Calculated properties

## CaBi2HfO6 (R3)
r²SCAN results
volume: 15 Å³ per atom

## Sn₂SiC (P3m1, trigonal)
HSE06 results
remark: without LO-TO splitting
top optical phonon: 826 cm⁻¹

## AuCd2GaTe4 (I-42m)
optB88-vdW results
energy of formation: -0.3 eV per atom

## Zr₃TaC (Pm3̄m, cubic)
HISS results
remark: without LO-TO splitting
top optical phonon: 528 cm⁻¹

## cubic perovskite magnesium metastannate
PBEsol results
lowest optical phonon at the zone centre (negative if imaginary): -250.0 cm⁻¹

## Cr₄Al (C2/m, monoclinic)
HSE06 results
calculated band gap: 0.0 eV

## TlPS₂TeSe (P1, triclinic)
PBEsol results
remark: without LO-TO splitting
top optical phonon: 505 cm⁻¹

## rubidium tetrafluorozincate (I4/mmm, tetragonal), at the lattice parameters of Rb₂CdF₄
PBEsol results
remark: without LO-TO splitting
top optical phonon: 413 cm⁻¹

## TiTa₂Al₄ (I4/mmm, tetragonal)
EAM (force field) results
lowest optical phonon at the zone centre (negative if imaginary): 59.47 cm⁻¹

## CuAu-ordered copper indium sulfide (P4̄m2, tetragonal)
LDA results
volume: 20 Å³ per atom
experimental value: CuInS2 (I-42d): volume = 21.22 Å³/atom (diffraction)

## ordered Ge₀.₅Si₀.₅C (R3m, rhombohedral)
r²SCAN+rVV10 results
volume: 12 Å³ per atom

## TiVSn₂O₈ (Immm, orthorhombic)
rVV10+U results
largest spin moment on one atom: 0.997 μB

## CaCu2Sn2 (C2/m), -1.5% uniaxial strain along [001], other dimensions held
r²SCAN results
density of states within about 0.2 eV of the Fermi level: 0.357 states/eV per atom
energy relative to the unstrained cell: 1.969 meV/atom
uniaxial stress, positive in tension: -2.064 GPa

## ordered FrTlI₁.₅Br₀.₅ (Pm, monoclinic)
PET-MAD-S 1.6 (machine-learned potential) results
volume: 49 Å³ per atom

## Lu2AlGaW2O12 (P-3)
PET-OMAD-S (machine-learned potential) results
lowest optical phonon at the zone centre (negative if imaginary): 87.09 cm⁻¹

## wolframite-type magnesium molybdate, -3.6% (001) biaxial strain, out-of-plane dimension fixed
r²SCAN results
remark: without LO-TO splitting
top optical phonon: 952 cm⁻¹

## RhCu2 (Fd-3m)
PBEsol+DMFT results
largest lasting moment of a d shell in the paramagnet: 0.304 μB
largest instantaneous moment of a d shell: 1.228 μB
mass enhancement of the quasiparticles: 1.348

## Sc3In3AlN7 (R3m)
MGGAC results
hole mass (harmonic mean over directions): 0.560 m_e

## Zr₆Cr₃Ir₂Pd (Cmmm, orthorhombic)
r²SCAN results
density of states within about 0.4 eV of the Fermi level: 0.665 states/eV per atom
spin polarisation near the Fermi level: -40.17 %
largest spin moment on one atom: 2.357 μB

## YMn2Pb2 (I4/mmm)
LDA results
remark: not the ground state
calculated band gap: 0.0 eV

## Ti₂NbMoN₂ (Imm2, orthorhombic)
TM results
calculated band gap: 0.0 eV

## ordered Ta₀.₅Nb₀.₅Au (P4/mmm, tetragonal)
PBEsol results
bulk modulus: 209 GPa

## SrCuSb (P6̄m2, hexagonal)
MACE-MPA-0 (machine-learned potential) results
energy of formation: -0.7 eV per atom

## GaAl₆P₆As (R3m, rhombohedral)
LDA results
remark: doubtful: it includes the strain energy of another functional's geometry
energy of formation: -0.6 eV per atom